First-principles data

SevenNet-l3i5 (machine-learned potential) predicts that parascandolaite (KMgF3) has a bulk modulus of 66 GPa. Experimentally, it has a bulk modulus of 71.2 GPa (cubic perovskite, high-pressure synchrotron powder x-ray diffraction).